Computed values

* Hf2GeN4 [No. 122]: MS-PBEl mean atomic volume 13 A^3/atom
* Mg2SSe [No. 115], +1.2% uniaxial deformation along [001]: vdW-DF2 mean atomic volume 26 A^3/atom
* Na2CoSnO4 [No. 10]: MACE-MPA-0 (machine-learned potential) mean atomic volume 12 A^3/atom
* Ga3AlAs2Sb2 [No. 156]: DFT-LDA mean atomic volume 25 A^3/atom
* fluorite CdF2 [Fm-3m]: AM05 mean atomic volume 13 A^3/atom; vs lab value: volume = 13.03 Å³/atom (diffraction)
* BaAuZn2 [No. 166]: DFT-LDA mean atomic volume 23 A^3/atom
* KNa2P [No. 225]: HSE mean atomic volume 23 A^3/atom
* L12 Ni3Sn, +1.5% isotropic strain within the (001) plane: HSE mean atomic volume 13 A^3/atom; vs lab value: unstrained Ni3Sn (Pm-3m): volume = 13.03 Å³/atom (diffraction)
* YAu2Al2 [No. 139]: MS-B86bl mean atomic volume 20 A^3/atom
* MgCd5S4TeSe [No. 8]: mBEEF mean atomic volume 27 A^3/atom
* Ti3MoGa2 [No. 10]: r²SCAN mean atomic volume 16 A^3/atom
* Sc2InGaN4 [P2/m]: PET-OMat-S (machine-learned potential) mean atomic volume 12 A^3/atom
* In3Ga2P3As2 [No. 44], +1% isotropic strain within the (001) plane: HSE mean atomic volume 25 A^3/atom
* Hf4AuC2P [No. 187]: GGA-PBEsol mean atomic volume 15 A^3/atom
* NbIrGe [P-6m2]: mBEEF mean atomic volume 15 A^3/atom; vs lab value: NbIrGe (Pnma): volume = 15.52 Å³/atom (diffraction)
* GaAlS2Se [No. 8], -0.5% isotropic strain within the (100) plane: r²SCAN mean atomic volume 23 A^3/atom
* CBrN [No. 59]: r2SCAN+D3(BJ) mean atomic volume 22 A^3/atom
* Cd3ZnS3Se [Pm]: Stillinger-Weber (force field) mean atomic volume 24 A^3/atom
* ScTi4Cu [No. 123]: r2SCAN+SOC mean atomic volume 17 A^3/atom
* CrB-type HfNi: r²SCAN mean atomic volume 16 A^3/atom
* TiAsPO6F2 [No. 156]: SevenNet-l3i5+D3(BJ) (machine-learned potential) mean atomic volume 14 A^3/atom
* ScCl2Br [C2/m]: HSE06+D3 mean atomic volume 29 A^3/atom
* YCoAl2 [Cmcm]: PET-OMat-S (machine-learned potential) mean atomic volume 18 A^3/atom
* Sn2STe [No. 166], 2 GPa: r2SCAN+rVV10 mean atomic volume 27 A^3/atom